Computed values

1. tetragonal TiSrO3 [No. 99]: PET-OMat-S (machine-learned potential) volume 12.3 Å³/atom [measured: TiSrO3 (Pm-3m): volume 11.91 Å³/atom (diffraction)]
2. rhombohedral Hg3CdBe3S7 [No. 160], +0.5% [0001] uniaxial strain: PBEsol volume 20.1 Å³/atom
3. orthorhombic CoYSi2 [No. 63]: PBEsol volume 15.8 Å³/atom
4. trigonal BiIn4 [No. 164]: r²SCAN volume 27.9 Å³/atom
5. tetragonal Ga2PdCo2IrMn2 [No. 115], (001) biaxial strain, ε = -1.2%: r²SCAN volume 13.0 Å³/atom
6. trigonal CrNaS2 [No. 164]: r2SCAN-L volume 17.7 Å³/atom [measured: CrNaS2 (R-3m): volume 17.67 Å³/atom (4 K, diffraction)]
7. monoclinic FeVTa4 [No. 12]: HSE06 (remark: doubtful) volume 16.5 Å³/atom
8. tetragonal LaCaSeS [No. 99]: SevenNet-0 (machine-learned potential) volume 26.2 Å³/atom
9. EuGe2-type BaSi2: PBEsol volume 24.6 Å³/atom [measured: volume 25.20 Å³/atom (diffraction)]
10. La6CoSn2 [P-62m], -1.5% biaxial strain in the (0001) plane: r2SCAN+rVV10 volume 29.9 Å³/atom
11. monoclinic YLuO4 [No. 8]: r²SCAN volume 12.6 Å³/atom
12. trigonal Sn3HfSe8 [No. 164]: rev-vdW-DF2 volume 26.0 Å³/atom
13. orthorhombic NiPdPtFe [No. 25]: PBEsol volume 13.1 Å³/atom
14. tetragonal ordered PbZr0.5Ti0.5N2 [No. 99]: PET-MAD-S 1.6 (machine-learned potential) volume 15.3 Å³/atom
15. tetragonal GaY4Mg3 [No. 123]: r²SCAN volume 26.3 Å³/atom
16. trigonal Al2CrTi3C2 [No. 156]: SevenNet-0 (machine-learned potential) volume 13.2 Å³/atom
17. CuWS4 [P2/c]: r²SCAN volume 18.4 Å³/atom
18. orthorhombic ordered Cd0.25Hg0.25Zn0.5S [No. 40]: PBEsol volume 22.0 Å³/atom
19. triclinic C12H12Br2Cl2AuN2 [No. 2], -1.2% [100] uniaxial strain: r2SCAN+rVV10 volume 12.1 Å³/atom
20. tetragonal In6AgBa [No. 123]: LDA volume 26.1 Å³/atom
21. orthorhombic Ni4Ti3Ge4 [No. 71]: PBEsol volume 13.5 Å³/atom
22. K2Te5 [C2/m]: MACE-MPA-0 (machine-learned potential) volume 39.1 Å³/atom
23. tetragonal Hf2Pb3S7 [No. 139]: PET-OMat-S (machine-learned potential) volume 25.1 Å³/atom
24. orthorhombic Al6NiRh5 [No. 65]: r²SCAN volume 13.0 Å³/atom